Calculated properties

NbAuB in P-62m, on the lattice of NbNiB by WC → computed band gap 0.00 eV
LiI in P63/mmc by r2SCAN+D3(BJ)-ATM (remark: without LO-TO splitting) → top zone-centre optical mode 278 cm^-1 [experiment: LiI (Fm-3m): highest zone-centre phonon = 144 cm⁻¹ (film, far-infrared transmission)]
Ni8PtPdCo2 in C2/m by GGA-PBEsol (remark: doubtful: it relaxed to a cell whose proportions differ from the given one's by over 8%) → volume 11.2 Å3/atom
SnCu2GeP4 in I-4 by r²SCAN → 300 K lattice-scattering resistivity in the basal plane 32.42 μΩ cm, c-axis resistivity due to electron-phonon scattering at 300 K 29.06 μΩ cm, e-ph coupling constant 0.577, mean free path le of conduction electrons at 300 K 6.116 nm
VInO2 in R-3m by r2SCAN+D3(BJ) (remark: doubtful: the cells may be in different spin or electronic states, so their differences needn't come from the stated change) → E_f -2.00 eV atom⁻¹
AlSc3N4 in Pm-3m, at 5 GPa by PBE0 → computed band gap 2.08 eV
GaAlAg2SSe3 in P1 by r²SCAN → computed band gap 1.51 eV
Cu3MoTi4 in P4/mmm by MACE-MPA-0 (machine-learned potential) → lowest zone-center optical phonon frequency (negative if imaginary) 78.35 cm^-1